Computed values

Calculations on PbZnTe2 (R-3m) with r²SCAN yield a unit cell dimension a of 4.296 Å, a unit-cell parameter c of 21.62 Å, a density of 7.611 g/cm^3, a mean nearest-neighbour (NN) spacing of 2.994 Å, a shortest center-to-vertex distance in the Zn coordination polyhedron of 2.915 Å and a longest Zn bond length in the first coordination shell of 2.915 Å.

Measurements on unstrained Ti2InN (P63/mmc) find a = 3.074, c = 13.975 Å (powder XRD) and a density of 6.54 g/cm³ (theoretical density from lattice parameters). With LDA, we obtain for the titanium indium nitride Ti$_{2}$InN (P6$_{3}$/mmc) (uniaxial strain ε = -1.5% along [0001]) a unit cell dimension a of 3.050 Å, a unit-cell parameter c of 13.53 Å, a density of 6.843 g/cm^3, a mean nearest-neighbour (NN) spacing of 2.271 Å, a shortest center-to-vertex distance in the N coordination polyhedron of 2.057 Å and a longest N bond length in the first coordination shell of 2.057 Å.